Calculated properties

formula; symmetry; system; method; remark; result; experimental value
Mn2AlSb3; No. 187; at 9 GPa; PBEsol; -; volume 17.6 Å³/atom; -
KLaZr2O6; No. 25; -; PBE; -; "lattice constant a 4.138 Å; lattice constant b 8.372 Å; lattice constant c 4.194 Å; density 5.218 g/cm³; mean distance to the nearest neighbour 2.193 Å"; -
Mg2BiSb3O12; No. 35; -; r2SCAN; -; volume 11.6 Å³/atom; -
ordered Ca3AsCl1.5Br1.5; No. 47; -; PBE0; -; computed smallest direct gap 3.213 eV; -
LiBS2 (lithium metathioborate); No. 156; -; rev-vdW-DF2; doubtful: the k-points may have missed a band edge, or a crossing of bands; mean electron effective mass 0.42 m_e; -
alpha-hafnium; -; -; r2SCAN; -; volume 22.3 Å³/atom; volume 22.35 Å³/atom (diffraction)
ordered Ga0.5Al0.5As0.5P0.5; No. 24; -; PBEsol; -; "hole mass (harmonic mean over directions) 0.224 m_e; shear modulus (Hill average) 45.00 GPa; Young's modulus (Hill average) 113.2 GPa; Poisson's ratio (Hill average) 0.258; Vickers hardness (empirical estimate) 6.795 GPa"; -
Sr3Hf2O7; No. 139; on the lattice of Sr3Ti2O7; PBEsol; doubtful; hole mass (harmonic mean over directions) 1.282 m_e; -
VRuO3; R32; -; RPBE; -; computed band gap 0.00 eV; -
TiO2 (titanium dioxide); No. 136; on the lattice of SnO2; PBEsol; -; "mean distance to the nearest neighbour 2.054 Å; mean distance from the Ti site to its 6 nearest neighbours 2.067 Å"; -
AlN (aluminum nitride); -; +3% biaxial strain in the (0001) plane; r2SCAN; -; "energy relative to the unstrained cell 26.50 meV/atom; mean in-plane stress, positive in tension 12.92 GPa"; -
In2S2Se; No. 164; -; rev-vdW-DF2; -; density of states within about 0.2 eV of the Fermi level 0.440 states/eV per atom; -
Cs3CoF6; No. 225; -; HSEsol; not the ground state; largest spin moment on one atom 3.210 μB; -
CdIn2SnO6; No. 187; -; r2SCAN; -; density of states within about 0.2 eV of the Fermi level 0.088 states/eV per atom; -
PtNiSi; No. 38; -; RPBE; -; formation energy -0.56 eV/atom; -
ordered SnZr0.5Hf0.5O3; No. 123; -; HSE06@PBE; -; computed band gap 2.77 eV; -
RuIn3; No. 136; -; PBEsol; -; volume 21.9 Å³/atom; -
Cs2Pt3S2Se2; No. 42; +3% uniaxial strain along [100]; LAK; doubtful; mean electron effective mass 0.90 m_e; -
ordered Cd0.25Zn0.75Te; No. 38; +0.8% uniaxial strain along [001]; PBE; -; "longest distance from Zn to its first shell of neighbours 2.716 Å; mean transverse strain -0.285 %"; -
AsAl2BN4; Cm; at 4 GPa; PET-OMAD-S (machine-learned potential); -; volume 9.2 Å³/atom; -
Y2Sc2GaN5; No. 160; on the lattice of Y2Sc2InN5; PBE; -; "mean distance to the nearest neighbour 2.337 Å; mean distance from the Ga site to its 6 nearest neighbours 2.285 Å"; -
CuAu-type In0.5Ga0.5P; -; +1% biaxial strain in the (001) plane; LDA; -; volume 22.2 Å³/atom; -
Li3BiO4; No. 31; -; RPBE; -; hole mass (harmonic mean over directions) 1.277 m_e; -
CrBiO4; Cmcm; -; PBE; -; formation energy -1.35 eV/atom; -
ordered Cd0.5Zn0.5O; No. 156; -; PET-OMat-S+D3(BJ) (machine-learned potential); without LO-TO splitting; highest zone-center phonon frequency 530 cm-1; -
Suzuki phase Li6MgF8; -; +2% biaxial strain in the (110) plane; PET-MAD-S 1.6 (machine-learned potential); -; "energy relative to the unstrained cell 2.955 meV/atom; mean in-plane stress, positive in tension 2.564 GPa"; -
PtAuNi2Si4; No. 6; -; r2SCAN; -; density of states within about 0.2 eV of the Fermi level 0.363 states/eV per atom; -
Co2FeCd; No. 225; -; PBE; -; net magnetic moment 1.35 μB/atom; -
ordered PbZr0.5Ti0.5O3; No. 160; -; PBEsol; -; formation energy -2.45 eV/atom; -
RhPtO4; Pmmm; +2.4% biaxial strain in the (001) plane; optB88-vdW; -; density of states within about 0.4 eV of the Fermi level 0.626 states/eV per atom; -
GaAlO3; No. 161; -; HSE06@PBE; -; computed band gap 5.68 eV; GaAlO3 (alloy, R-3c): band gap 6.45 eV (film, XPS energy-loss onset)
Mo3ReTe8; No. 25; -; LDA; -; density of states within about 0.4 eV of the Fermi level 0.241 states/eV per atom; -